Within PET-OMAD-S+D3(BJ) (machine-learned potential), Ga5AlSb6 (P3m1) ((11-20)-plane biaxial strain: -0.75%) is found to have a mean atomic volume of 27.4 Å^3/atom.
KO3Br (R3m) was studied in r2SCAN+D3(BJ), where its mean atomic volume equals 16.4 Å^3/atom. When it is measured, the volume is 16.95 Å³/atom (diffraction).
Within PET-OMat-S (machine-learned potential), lanthanum orthoferrite (LaFeO3) (remark: not the ground state) is found to have a mean atomic volume of 12.6 Å^3/atom. In experiments on it, the volume is 12.14 Å³/atom (275 K, diffraction).
lithium metahafnate (C2/m) ((001)-plane biaxial strain: +2%) was studied in PBEsol, where its mean atomic volume equals 10.9 Å^3/atom.
CdB2CSi (Ima2) (under an applied pressure of 9 GPa) was studied in MACE-MPA-0 (machine-learned potential), where its mean atomic volume equals 12.4 Å^3/atom.
zinc blende common salt was studied in PBE, where its mean atomic volume equals 30.4 Å^3/atom. Experimentally, NaCl (Fm-3m) has a volume of 22.43 Å³/atom (298 K, diffraction).
Co5Ge2Si3 (P4/mmm) ((001)-plane biaxial strain: +2.25%) was studied in SevenNet-0 (machine-learned potential), where its mean atomic volume equals 11.7 Å^3/atom.
Within SevenNet-l3i5 (machine-learned potential), GaIn3P2Sb2 (R3m) is found to have a mean atomic volume of 29.8 Å^3/atom.
InGa4AlSb6 (P3m1) was studied in PBEsol, where its mean atomic volume equals 29.7 Å^3/atom.
BeGa2O4 (P21/m) was studied in r2SCAN, where its mean atomic volume equals 11.2 Å^3/atom.
Within PBE, TiVW2N2 (C2221) (-2% biaxial strain in the (001) plane) is found to have a mean atomic volume of 11.4 Å^3/atom.
Within PBE, CuMgAlAs2 (Pmmm) is found to have a mean atomic volume of 22.6 Å^3/atom.
Within PBE, HfNbV2O8 (C2/m) (-1.2% biaxial strain in the (100) plane) is found to have a mean atomic volume of 11.2 Å^3/atom.
Sc5Al2P7 (C2/m) ((010)-plane biaxial strain: -1%) was studied in vdW-DF-cx, where its mean atomic volume equals 17.6 Å^3/atom.
Cu2MnSn (Ama2) was studied in PET-OMat-S (machine-learned potential) (remark: not the ground state), where its mean atomic volume equals 14.9 Å^3/atom. As measured, Cu2MnSn (Fm-3m) has a volume of 14.72 Å³/atom (diffraction).
OsSnS (Pmn21) was studied in vdW-DF-cx, where its mean atomic volume equals 18.3 Å^3/atom.
Within PBEsol, V2WNb2C5 (R-3m) ((0001)-plane biaxial strain: -2%) is found to have a mean atomic volume of 9.8 Å^3/atom.
GaAl2BN4 (Cm) was studied in SevenNet-l3i5 (machine-learned potential), where its mean atomic volume equals 9.7 Å^3/atom.
Within LDA, Sc4Se3Te3 (Cm) is found to have a mean atomic volume of 22.9 Å^3/atom.
SnBeSe2 (R-3m) was studied in PBEsol, where its mean atomic volume equals 19.9 Å^3/atom.
Within SevenNet-l3i5 (machine-learned potential), orthorhombic lanthanum manganese oxide ((001)-plane biaxial strain: +1.6%) is found to have a mean atomic volume of 13.0 Å^3/atom. In experiments on unstrained LaMnO3 (Pnma), the volume is 12.24 Å³/atom (diffraction).
Within PBEsol, Co3Ni3Cu2 (Pmm2) is found to have a mean atomic volume of 10.6 Å^3/atom.
Within PW91, YPbPS (P4/mmm) (-4.5% biaxial strain in the (001) plane) is found to have a mean atomic volume of 22.7 Å^3/atom.
KYSn2O6 (Amm2) was studied in r2SCAN (remark: doubtful), where its mean atomic volume equals 13.3 Å^3/atom.
Within SevenNet-l3i5 (machine-learned potential), Hf3GeO8 (Pmm2) is found to have a mean atomic volume of 11.2 Å^3/atom.
Within PBEsol, SiGe5N8 (Pm) ((010)-plane biaxial strain: -1%) is found to have a mean atomic volume of 11.8 Å^3/atom.
bismuth(V) fluoride (P63/mmc) was studied in r2SCAN+D3(BJ) (remark: doubtful), where its mean atomic volume equals 16.9 Å^3/atom. In the lab, BiF5 (I4/m) shows a volume of 15.26 Å³/atom (diffraction).
PbSi3C2Ge2 (P3m1) was studied in PET-OMAD-S (machine-learned potential), where its mean atomic volume equals 16.1 Å^3/atom.
Sb4Se3Te3 (C2/m) was studied in rev-vdW-DF2, where its mean atomic volume equals 29.9 Å^3/atom.
Within PBE, PbSnSbBi (R3m) (at 1 GPa) is found to have a mean atomic volume of 33.8 Å^3/atom.
RuAl2Co (Fm-3m) (under an applied pressure of 15 GPa) was studied in PET-OMat-S (machine-learned potential), where its mean atomic volume equals 11.8 Å^3/atom.
Within rev-vdW-DF2, CdGeSb2Te5 (P3m1) ((0001)-plane biaxial strain: -0.75%) is found to have a mean atomic volume of 30.1 Å^3/atom.